First-principles data

Calculations on AlB5N6 in P-62m (ε_[1-100] = -1.5%, uniaxial) with r2SCAN+D3(BJ) yield a mean atomic volume of 9.4 A^3/atom.

Calculations on Fe3Nd2Ru3Si4 in P2/m with PET-OMat-S (machine-learned potential) yield a mean atomic volume of 15.6 A^3/atom.

With optB88-vdW, we obtain for IrO4W in Cmmm a mean atomic volume of 11.3 A^3/atom.

Calculations on Al2As4BGa in P3m1 with DFT-PBEsol yield a mean atomic volume of 20.5 A^3/atom.

Calculations on In6TeSSe4 in Cm (-2.4% biaxial strain in the (001) plane) with SevenNet-l3i5+D3(BJ) (machine-learned potential) yield a mean atomic volume of 27.1 A^3/atom.

Calculations on tetragonal lead titanium oxide in P4mm (-1.6% (110) biaxial strain) with PBE+U yield a mean atomic volume of 13.6 A^3/atom. Experimentally, unstrained PbTiO3 (P4mm) has a volume of 12.63 Å³/atom (diffraction).

With SevenNet-l3i5 (machine-learned potential), we obtain for Ba2SrHf3O9 in Cmmm a mean atomic volume of 14.6 A^3/atom.

Calculations on ZrGeSi in C2/c with WC yield a mean atomic volume of 17.1 A^3/atom.

Calculations on N5Ti4Zr in R-3m (-0.8% (10-10) biaxial strain) with LAK yield a mean atomic volume of 10.2 A^3/atom.

With DFT-PBE, we obtain for platinum diarsenide in Pnnm a mean atomic volume of 19.3 A^3/atom. Measurements on PtAs2 (Pa-3) find a volume of 17.70 Å³/atom (diffraction).

With PBE+D3(BJ), we obtain for MoSe2Te2W in P-6m2 (+2.4% (0001) biaxial strain) a mean atomic volume of 22.6 A^3/atom.

Calculations on AsGa2P in Pmc21 (ε_[010] = +3.6%, uniaxial) with DFT-PBE yield a mean atomic volume of 22.7 A^3/atom.

With PET-OMat-S+D3(BJ) (machine-learned potential), we obtain for Al2SeTe in R3m a mean atomic volume of 27.4 A^3/atom.

Calculations on Li4MoO4 in I4/m with PET-OMat-S (machine-learned potential) yield a mean atomic volume of 10.6 A^3/atom.

With DFT-PBE, we obtain for Sc2Ta2Al3GaSi4 in C2 (-3% biaxial strain in the (001) plane) a mean atomic volume of 15.9 A^3/atom.

Calculations on CoMo3Zr2 in P63/mmc with DFT-PBE yield a mean atomic volume of 17.2 A^3/atom.